DFT results

ScCoAl2 (Fm-3m) by DFT (r2SCAN) → net magnetic moment 0.00 μB/atom
KAuF4 (I4/mcm) by DFT (r2SCAN) → volume 17.0 Å³/atom; vs experiment: volume 17.01 Å³/atom (diffraction)
HgSb2S4 (C2/m) by r²SCAN+D4 → holes' least distance to the next band, among the states near their edge 0.26 eV, hole mass in the lightest direction 0.34 mₑ, hole mass in the heaviest direction 2.73 mₑ, holes' distance to the next band at their edge 0.44 eV, ratio of the heaviest to the lightest electron mass within the layers 1.9, electron mass in the lightest direction within the layers 0.43 mₑ
LaTbC4 (C2/m) by DFT (PBEsol) → rise of pressure for each kelvin at fixed volume and 300 K by PBEsol 3.00 MPa/K
RbCrSnS4 (Pm) by r²SCAN+rVV10 → density-of-states mass of the electrons 0.99 mₑ, electron mass in the lightest direction 0.41 mₑ, electron mass in the heaviest direction 5.41 mₑ, electrons' distance to the next band at their edge 1.16 eV, density-of-states mass of the holes 3.47 mₑ, hole mass in the lightest direction 0.46 mₑ
antiperovskite Ca3BiN (Pm-3m), element: N, at: R by PBEsol, harmonic → root-mean-square displacement of N along one axis at 0 K by PBEsol 0.0601 Å, root-mean-square displacement of N along one axis at 298 K by PBEsol 0.082 Å
PtBe4C (P4/mmm) by r²SCAN+rVV10 → formation energy -0.32 eV/atom
LaAg(CO3)2 (R3) by DFT (r2SCAN) → volume 12.3 Å³/atom
Na2SnI4 (Fmmm), gap: HSE06, wavelength: 589, thickness: 500 by r²SCAN with independent particles and HSE06's gap, at 589 nm → refractive index at 589 nm, if that lies below the direct gap 2.49, birefringence at 589 nm, if that lies below the direct gap 0.294
CsAs3O5 (P21/c) by r²SCAN+rVV10 → formation energy -1.47 eV/atom
CdAl2O4 (I-4) by DFT (r2SCAN) → volume 13.3 Å³/atom
SrThAs2 (R-3m) by DFT (r2SCAN) → formation energy -1.62 eV/atom
UIrGa5 (P4/mmm) by DFT (r2SCAN) → volume 18.1 Å³/atom; vs experiment: volume 17.96 Å³/atom (diffraction)
Rb2KAs (Fm-3m) by hybrid DFT (HSE06) → calculated band gap 0.94 eV
Cs3Hg2Cl7 (I4/mmm) by hybrid DFT (HSE06) → calculated least direct gap 2.88 eV
Ca3NiPd (C2/m) by DFT (r2SCAN) → net magnetic moment 0.00 μB/atom
BeCN2 (Cmc21) by DFT (r2SCAN) → static dielectric constant 9.1
CdB21N21 (P-6), gap: G0W0 by the Bethe-Salpeter equation (on r²SCAN's bands, from G0W0's gap) → calculated photon energy of the first bright exciton (counted from G0W0's gap) 4.79 eV
HgCd2PoSe2 (Imm2) by DFT (r2SCAN) → volume 32.0 Å³/atom
BaInSn4 (P6/mmm) by DFT (r2SCAN) → formation energy -0.29 eV/atom
Rb3Cl2F3 (P4/mmm) by DFT (r2SCAN) → formation energy -2.21 eV/atom
Li2MgF4 (Cmmm) by DFT (r2SCAN) → static dielectric constant 8.8
NaSnP (P63mc) by DFT (r2SCAN) → static dielectric constant 13.6
LiNb2In2 (I4/mmm) by DFT (PBEsol) → formation energy -0.12 eV/atom